Computed values

1. cubic Laves phase lanthanum dialuminide: CHGNet 0.3.0 (machine-learned potential) Hill shear modulus 11.81 GPa, Hill-averaged Young's modulus 33.35 GPa, C11 83.14 GPa, C12 52.59 GPa, C44 9.94 GPa, Poisson's ratio (Hill) 0.411 [measured: C11 144 GPa]
2. FeIr6Pt intermetallic (space group P4/mmm): MACE-MPA-0 (machine-learned potential) Hill shear modulus 180.3 GPa, Hill-averaged Young's modulus 460.3 GPa, C11 533.8 GPa, C12 256.2 GPa, C13 244.5 GPa, C33 531.1 GPa
3. AlN (space group F-43m): PBEsol Hill shear modulus 116.9 GPa, Hill-averaged Young's modulus 291.5 GPa, C11 276.2 GPa, C12 150.2 GPa, C44 176.5 GPa [measured: AlN (P63mc): shear modulus 127 GPa (ceramic), Young's modulus 340 GPa]
4. α-germanium monotelluride: rVV10 Hill shear modulus 21.29 GPa, Hill-averaged Young's modulus 52.66 GPa, C11 82.05 GPa, C12 19.42 GPa, C13 20.27 GPa [measured: shear modulus 23.4 GPa (ultrasonic pulse-echo time of flight), Young's modulus 50.9 GPa (resonant ultrasound spectroscopy at room temperature)]
5. TiMo3 intermetallic (space group R-3m): PET-OMAD-S (machine-learned potential) Hill shear modulus 69.86 GPa, Hill-averaged Young's modulus 189.3 GPa, C11 309.1 GPa, C12 161.4 GPa, C13 184.4 GPa, C33 279.0 GPa
6. Na2Be2AsSb (space group P-6m2): PET-MAD-S 1.6 (machine-learned potential) Hill shear modulus 29.14 GPa, Hill-averaged Young's modulus 69.70 GPa, C11 134.6 GPa, C12 33.10 GPa, C13 6.82 GPa, C33 42.78 GPa
7. Na3AsS3 (space group R3c): SevenNet-0 (machine-learned potential) Hill shear modulus 9.04 GPa, Hill-averaged Young's modulus 23.53 GPa, C11 36.04 GPa, C12 17.02 GPa, C13 14.03 GPa, C33 22.42 GPa
8. cubic strontium hafnium oxide (space group Pm-3m): MACE-MPA-0 (machine-learned potential) Hill shear modulus 98.94 GPa, Hill-averaged Young's modulus 247.1 GPa, C11 333.0 GPa, C12 79.18 GPa, C44 83.70 GPa, Poisson's ratio (Hill) 0.249 [measured: SrHfO3 (orthorhombic perovskite, Pnma): shear modulus 87.9 GPa (ceramic, 298 K, 91% dense, ultrasonic pulse-echo), Young's modulus 220 GPa (ceramic, 298 K, 91% dense, ultrasonic pulse-echo)]
9. CrFe3 (space group R-3m): PET-OMat-S (machine-learned potential) (remark: not the ground state) Hill shear modulus 66.22 GPa, Hill-averaged Young's modulus 162.5 GPa, C11 230.2 GPa, C12 65.41 GPa, C13 4.43 GPa, C33 283.4 GPa
10. Pb2Si2CGe3 (space group Cmm2): SevenNet-l3i5 (machine-learned potential) Hill shear modulus 20.82 GPa, Hill-averaged Young's modulus 55.63 GPa, Poisson's ratio (Hill) 0.336, speed of sound (longitudinal, polycrystalline) 3.703 km s⁻¹, vt (polycrystal) 1.840 km s⁻¹, Debye temperature derived from elastic moduli 214.2 K
11. Ge5Si7 (space group Cm): PET-OMat-S (machine-learned potential) Hill shear modulus 53.42 GPa, Hill-averaged Young's modulus 128.9 GPa, Poisson's ratio (Hill) 0.206, Vickers hardness HV from an empirical formula 8.066 GPa, speed of sound (longitudinal, polycrystalline) 6.355 km s⁻¹, vt (polycrystal) 3.866 km s⁻¹
12. TaAlN2 (tantalum aluminum nitride) (space group P-6): PET-OMat-S (machine-learned potential) Hill shear modulus 38.43 GPa, Hill-averaged Young's modulus 109.3 GPa, C11 370.0 GPa, C12 205.4 GPa, C13 100.9 GPa, C33 547.2 GPa
13. Y2Sc5N7 (yttrium scandium nitride) (space group R-3m): PET-MAD-S 1.6 (machine-learned potential) Hill shear modulus 147.2 GPa, Hill-averaged Young's modulus 344.6 GPa, C11 363.5 GPa, C12 79.31 GPa, C13 73.36 GPa, C33 388.3 GPa
14. Pt2TiCu9 intermetallic (space group P4/mmm): MACE-MPA-0 (machine-learned potential) Hill shear modulus 47.62 GPa, Hill-averaged Young's modulus 128.6 GPa, C11 184.1 GPa, C12 120.2 GPa, C13 132.2 GPa, C33 155.5 GPa
15. Sr3Al3Si2TaO14 (space group P321), on the lattice of Sr3Ga3Si2TaO14: PBEsol Hill shear modulus 50.34 GPa, Hill-averaged Young's modulus 127.2 GPa, C11 142.5 GPa, C12 53.72 GPa, C13 58.74 GPa
16. GaAl2As3 (space group P3m1), on the lattice of GaAl2P3: PET-MAD-S 1.6 (machine-learned potential) Hill shear modulus 41.13 GPa, Hill-averaged Young's modulus 109.8 GPa, C11 176.6 GPa, C12 82.87 GPa, C13 72.37 GPa, C33 187.1 GPa
17. TaNb4N5 (space group C2/m): PET-OMat-S (machine-learned potential) Hill shear modulus 105.5 GPa, Hill-averaged Young's modulus 280.9 GPa, Poisson's ratio (Hill) 0.331, speed of sound (longitudinal, polycrystalline) 6.688 km s⁻¹, vt (polycrystal) 3.361 km s⁻¹, Debye temperature derived from elastic moduli 503.6 K
18. wurtzite AlSb (space group P63mc): PBEsol Hill shear modulus 28.00 GPa, Hill-averaged Young's modulus 71.59 GPa, C11 95.16 GPa, C12 37.41 GPa, C13 27.30 GPa [measured: AlSb (F-43m): shear modulus 31.9 GPa, Young's modulus 83 GPa (polycrystal, 298 K)]
19. CdHg3S2Te2 (space group Cmm2): Stillinger-Weber (force field) Hill shear modulus 18.53 GPa, Hill-averaged Young's modulus 49.51 GPa, Poisson's ratio (Hill) 0.336, speed of sound (longitudinal, polycrystalline) 3.190 km s⁻¹, vt (polycrystal) 1.585 km s⁻¹, Debye temperature derived from elastic moduli 172.2 K
20. GeSSe (space group P3m1): r2SCAN+D3(BJ)-ATM Hill shear modulus 23.44 GPa, Hill-averaged Young's modulus 58.18 GPa, C11 148.9 GPa, C12 42.62 GPa, C13 9.66 GPa
21. BAl2As2Sb (space group P3m1): PET-OMat-S (machine-learned potential) Hill shear modulus 32.18 GPa, Hill-averaged Young's modulus 82.96 GPa, C11 95.46 GPa, C12 41.85 GPa, C13 43.78 GPa, C33 153.3 GPa
22. In2AlAs3 (indium aluminum arsenide) (space group P3m1): MACE-MPA-0 (machine-learned potential) Hill shear modulus 22.98 GPa, Hill-averaged Young's modulus 60.68 GPa, C11 94.90 GPa, C12 40.76 GPa, C13 32.79 GPa, C33 104.2 GPa
23. MoSeTe (space group P63mc): PET-OMat-S+D3(BJ) (machine-learned potential) Hill shear modulus 38.87 GPa, Hill-averaged Young's modulus 94.51 GPa, C11 162.2 GPa, C12 33.69 GPa, C13 16.72 GPa, C33 76.88 GPa
24. cubic CaTiO3 (space group Pm-3m): PBE Hill shear modulus 103.9 GPa, Hill-averaged Young's modulus 260.4 GPa, C11 332.6 GPa, C12 97.57 GPa, C44 95.71 GPa [measured: CaTiO3 (perovskite, Pnma): shear modulus 104 GPa (isotropic aggregate value)]